Task: estimate the r2SCAN+D3(BJ) result for tetragonal beryllium oxide (P4$_2$/mnm, tetragonal).
Answer: min. optical phonon freq. at Γ (imag. as negative) 185.5 cm-1, mean clamped-ion dielectric constant 2.888, mean long-wavelength refractive index 1.699 and n$_e$ − n$_o$ -0.014
When BeO (P63mc) is measured, the electronic permittivity is 2.95 (square of refractive index) and the size of the birefringence is 0.014 (single crystal). When BeO (phase not stated) is measured, the refractive index is 1.73 (at 589 nm, mean index).

Q: What does DFT-r2SCAN give for YNi3Zn2 (P6/mmm)?
A: The density of states N(E) averaged over approximately E$_F$ ± 0.2 eV is 0.469 states/eV per atom.

Q: What does DFT-HSE06 give for rhombohedral Zr$_2$VAl$_3$ (R$\bar{3}$m, rhombohedral) (-2.4% uniaxial strain parallel to [0001])?
A: The theoretical bandgap is 0.00 eV.

Q: What does GW (G0W0@r2SCAN) give for Sn2GeSi (R3m) (-3% biaxial strain in the (0001) plane) (remark: doubtful)?
A: The theoretical bandgap is 0.53 eV.

Task: estimate the rSCAN result for tetragonal Sc$_2$Al$_3$ (P4/m, tetragonal).
Answer: density of states N(E) averaged over approximately E$_F$ ± 0.2 eV 0.568 states/eV per atom

Q: What does DFT-PBEsol give for tetragonal ScPd$_5$P (P4/mmm, tetragonal) (remark: without LO-TO splitting)?
A: The highest phonon wavenumber at q = 0 (without LO–TO splitting) is 338 cm-1.

Q: What does SG4 give for CdHg2ZnTe4 (I-4)?
A: The cell volume per atom is 32.6 Å^3/atom.

Q: What does mBJ give for monoclinic ordered Mg$_{0.5}$Zn$_{0.5}$Se$_{0.75}$Te$_{0.25}$ (Pm, monoclinic)?
A: The directionally averaged hole effective mass (harmonic mean) is 0.454 m0.

Q: What does WC give for tetragonal Mn$_2$Bi (P4/nmm, tetragonal) (remark: not the ground state)?
A: The density of states N(E) averaged over approximately E$_F$ ± 0.2 eV is 0.733 states/eV per atom, the spin polarization around the Fermi energy is -26.58 % and the largest local spin magnetic moment μ$_{spin}$ is 3.675 μ_B.

Q: What does DFT-PBEsol give for triclinic RbSeO$_4$ (P$\bar{1}$, triclinic)?
A: The heat of formation is -1.00 eV per atom.

Task: estimate the DFT-r2SCAN result for Hf2ZrTiN4 (P3m1).
Answer: electron-phonon resistivity at 300 K 23.5 μΩ-cm

Task: estimate the PET-OMat-S (machine-learned potential) result for cubic ordered Cr$_3$Al$_{0.5}$Ga$_{0.5}$N (Fm$\bar{3}$m, cubic).
Answer: Hill-averaged shear modulus G$_H$ 83.31 GPa, Young's modulus (Voigt–Reuss–Hill average) 217.0 GPa, elastic stiffness c11 337.1 GPa, elastic stiffness c12 105.9 GPa, elastic stiffness c44 66.74 GPa and Poisson's ratio ν$_H$ in the Hill approximation 0.302

Task: estimate the DFT-HSE06 result for CaZn2GaAl (C2).
Answer: cell volume per atom 19.5 Å^3/atom

Task: estimate the mTASK result for monoclinic ordered NaGaS$_{0.5}$Se$_{1.5}$ (C2, monoclinic).
Answer: directionally averaged hole effective mass (harmonic mean) 0.820 m0

Task: estimate the DFT-r2SCAN result for tetragonal Cs$_2$MoOBr$_5$ (I4mm, tetragonal) (ε$_{biax}$ = +1.5% in the (001) plane) (remark: without LO-TO splitting).
Answer: highest phonon wavenumber at q = 0 (without LO–TO splitting) 980 cm-1

Q: What does DFT (LDA) give for ZrNi4Sn (F-43m) (remark: without LO-TO splitting)?
A: The highest phonon wavenumber at q = 0 (without LO–TO splitting) is 376 cm-1.

Task: estimate the PBEsol+D3(BJ) result for MgCd2Cl6 (C2/m).
Answer: directionally averaged hole effective mass (harmonic mean) 1.749 m0

Task: estimate the HISS result for tetragonal ScZr$_2$MgN (P4/mmm, tetragonal) (ε$_{biax}$ = +0.8% in the (001) plane).
Answer: min. optical phonon freq. at Γ (imag. as negative) 193.6 cm-1

Q: What does DFT-r2SCAN give for orthorhombic ordered Ga$_{0.8}$Al$_{0.2}$P (Imm2, orthorhombic)?
A: The D$_{calc}$ is 3.765 g/cc, the mean nearest-neighbour distance is 2.361 Å, the lattice constant a is 3.860 Å, the b-axis lattice constant is 19.30 Å, the cell parameter along the c axis is 5.456 Å and the average distance from the P site to its 4 nearest neighbors is 2.363 Å.

Q: What does DFT-PBEsol give for B2 NiMn (+1.5% uniaxial strain parallel to [111])?
A: The cell volume per atom is 11.9 Å^3/atom.
Experiment gives unstrained NiMn (Pm-3m) a volume of 13.23 Å³/atom (diffraction).

Task: estimate the DFT-r2SCAN result for hexagonal WAl (P$\bar{6}$m2, hexagonal).
Answer: theoretical bandgap 0.00 eV

Q: What does DFT-r2SCAN give for tetragonal Sc$_3$Ru$_2$Cu (P4/mmm, tetragonal)?
A: The basal-plane ρ$_e$-ph at 300 K is 11.13 μΩ-cm, the ρ$_c$ (phonon-limited, 300 K) is 8.602 μΩ-cm, the λ$_e$-ph is 0.222 and the mean free path l$_e$ of conduction electrons at 300 K is 13.74 nm.

Q: What does DFT-HSE06 give for AuPbAs (R3m)?
A: The theoretical bandgap is 0.44 eV.

Q: What does mBEEF give for MnCo3Ga2 (P2/m)?
A: The magnetic moment is 0.96 Bohr magnetons per atom.